{"formula": "(100)-oriented RbCuO2 surface", "sg": "Cmcm", "case": "12.1 Å film", "xc": "vdW-DF3-opt2", "computed smallest direct gap [eV]": 0.926}
{"formula": "Ba2MgF6", "case": "(100) film, about 8 Å thick (on the ordered crystal's own axes)", "xc": "hybrid DFT (HSE06)", "computed smallest direct gap [eV]": 7.668}
{"formula": "(100)-oriented ordered Rb0.5K0.5SbS2 surface", "sg": "C2", "case": "7.6 Å film", "xc": "hybrid DFT (HSE06)", "computed smallest direct gap [eV]": 2.647}
{"formula": "frankdicksonite (BaF2)", "case": "(110) slab, 10.9 Å film", "xc": "DFT (LDA)", "computed smallest direct gap [eV]": 5.623, "experimental value": "bulk BaF2 (Fm-3m): smallest direct gap 11.0 eV (far-UV reflectance)"}
{"formula": "Sr5S4Se", "sg": "C2/m", "case": "(100) surface, 6.1 Å film", "xc": "HSEsol", "computed smallest direct gap [eV]": 1.409}
{"formula": "Ca2Ge3O8", "sg": "C2/m", "xc": "hybrid DFT (HSE06)", "computed smallest direct gap [eV]": 5.410}
{"formula": "ilmenite-type ZnTiO3", "sg": "R-3", "xc": "r²SCAN+D3(BJ)-ATM", "computed smallest direct gap [eV]": 3.507, "experimental value": "band gap 3.1 eV"}
{"formula": "WMoSSe3", "sg": "P2/m", "case": "sheet, 1 layer", "xc": "optB88-vdW", "computed smallest direct gap [eV]": 1.592}
{"formula": "(010)-oriented CdSbO2Cl surface", "sg": "P2_1/m", "case": "6.0 Å film", "xc": "DFT (r2SCAN)", "computed smallest direct gap [eV]": 2.968}
{"formula": "SrGeF6", "sg": "Fm-3m", "case": "(110) surface, 5.9 Å film", "xc": "HISS", "computed smallest direct gap [eV]": 8.650}
{"formula": "(001)-oriented ordered Hf0.5Ti0.5SiO4 surface", "sg": "Immm", "case": "9.6 Å film", "xc": "hybrid DFT (HSE06)", "computed smallest direct gap [eV]": 2.476}
{"formula": "CaPS3", "sg": "R-3", "case": "sheet, 1 layer", "xc": "HISS", "computed smallest direct gap [eV]": 4.487, "hole mass (harmonic mean over directions) [m_e]": 1.613}
{"formula": "(11-20)-oriented ordered Cd0.25Zn0.75S surface", "sg": "R3m", "case": "9.6 Å film", "xc": "HISS", "computed smallest direct gap [eV]": 3.711, "experimental value": "Cd0.25Zn0.75S (alloy, P63mc): band gap 3.2 eV (film, optical absorption)"}
{"formula": "NbFe2In", "sg": "Fm-3m", "xc": "hybrid DFT (HSE06)", "remark": "doubtful: a missing or small moment may come from starting with too little spin, or none", "computed smallest direct gap [eV]": 1.704}
{"formula": "B5PAs3Sb", "sg": "R3m", "xc": "MS-PBEl", "computed smallest direct gap [eV]": 1.868}
{"formula": "MgAs2O6", "sg": "P-31m", "case": "(11-20) surface, 9.6 Å film", "xc": "DFT (r2SCAN)", "computed smallest direct gap [eV]": 2.687}
{"formula": "(100)-oriented LiSrBi surface", "sg": "P4/nmm", "case": "7.2 Å film", "xc": "DFT (r2SCAN)", "computed smallest direct gap [eV]": 0.813}
{"formula": "(110)-oriented SrCaHgAs2 surface", "sg": "Cmc2_1", "case": "12.7 Å film", "xc": "hybrid DFT (HSE06)", "computed smallest direct gap [eV]": 1.073}
{"formula": "ordered InSe0.5S0.5", "sg": "Pmn2_1", "xc": "HSE06+D3", "computed smallest direct gap [eV]": 1.519}
{"formula": "MgHgS2", "sg": "Cm", "case": "(010) surface, 4.1 Å film", "xc": "SCAN+rVV10", "computed smallest direct gap [eV]": 2.483}
{"formula": "Cs2SCl4Br2", "sg": "I4/mmm", "case": "(100) surface, 11.1 Å film", "xc": "DFT (r2SCAN)", "computed smallest direct gap [eV]": 2.343}
{"formula": "(100)-oriented PbFCl-type YOCl surface", "case": "9.7 Å film", "xc": "optB88-vdW", "computed smallest direct gap [eV]": 4.702}
{"formula": "(100)-oriented CdHg2SSe2 surface", "sg": "Cmc2_1", "case": "6.4 Å film", "xc": "HISS", "computed smallest direct gap [eV]": 2.651}
{"formula": "ordered MoS0.5SeTe0.5", "sg": "C2/m", "xc": "HSE06+D3", "computed smallest direct gap [eV]": 1.740}
{"formula": "(11-20)-oriented KICl2 surface", "sg": "P6_3/mmc", "case": "10.0 Å film", "xc": "hybrid DFT (HSE06)", "computed smallest direct gap [eV]": 3.291}
{"formula": "(110)-oriented Pb2Ti3O8 surface", "sg": "C2/m", "case": "10.6 Å film", "xc": "HISS", "computed smallest direct gap [eV]": 4.701}
{"formula": "ordered Cd0.5Hg0.5S0.25Se0.75", "sg": "P3m1", "xc": "HISS", "computed smallest direct gap [eV]": 0.917}
{"formula": "(001)-oriented CaZnP surface", "sg": "C2/m", "case": "6.3 Å film", "xc": "DFT (PBEsol)", "computed smallest direct gap [eV]": 1.218}
{"formula": "ilmenite ZnSnO3", "xc": "r²SCAN+D3(BJ)-ATM", "computed smallest direct gap [eV]": 2.304, "experimental value": "optical gap 3.7 eV (at an unstated temperature, by optical absorption)"}
{"formula": "BaHAt", "sg": "P4/nmm", "case": "(100) surface, 14.2 Å film", "xc": "hybrid DFT (HSE06)", "computed smallest direct gap [eV]": 3.610}
{"formula": "KAsF6", "sg": "C2/m", "case": "(010) surface, 11.5 Å film", "xc": "HISS", "computed smallest direct gap [eV]": 9.681}
{"formula": "Ba2Ta2O7", "sg": "C2/m", "xc": "revTPSS", "computed smallest direct gap [eV]": 4.608}